Benchmark for C6H4Ag2N4 (P21/c)

Volume
- experiment: 11.56 Å³/atom (298 K, diffraction)
- calculated, r²SCAN+rVV10: 10.83 Å³/atom